According to DFT (PBEsol), GaBAs2 in R3m, #160 has a B0 of 92 GPa.
According to PET-OMAD-S (machine-learned potential), delafossite copper(I) gallium oxide in R-3m, #166 has a B0 of 162 GPa. Experimentally, it has a bulk modulus of 202 GPa (delafossite, powder).